Calculated properties

According to r2SCAN+rVV10, ordered PdI2.5Br0.5 (P-1) has a mean atomic volume of 30.6 Å³/atom.

At the r2SCAN+rVV10 level, Nb2SeI6 (Cc) shows a mean atomic volume of 36.5 Å³/atom.

At the DFT-r2SCAN level, BeCo3Gd2 (R-3m) shows a mean atomic volume of 15.7 Å³/atom.

According to DFT-r2SCAN, Hf5Al3B (P63/mcm) has a mean atomic volume of 18.2 Å³/atom.

According to DFT-r2SCAN, LiBS2O8 (C2) has a mean atomic volume of 11.6 Å³/atom.

According to DFT-PBE, Sc2LaO4 (Cmcm) has a mean atomic volume of 12.9 Å³/atom.

At the DFT-r2SCAN level, Ba2TaO6B (P-1) shows a mean atomic volume of 15.3 Å³/atom.

According to DFT-r2SCAN, rhombohedral RbGeI3 has a mean atomic volume of 44.2 Å³/atom. Experiment gives RbGeI3 (Pm-3m) a volume of 43.07 Å³/atom (diffraction).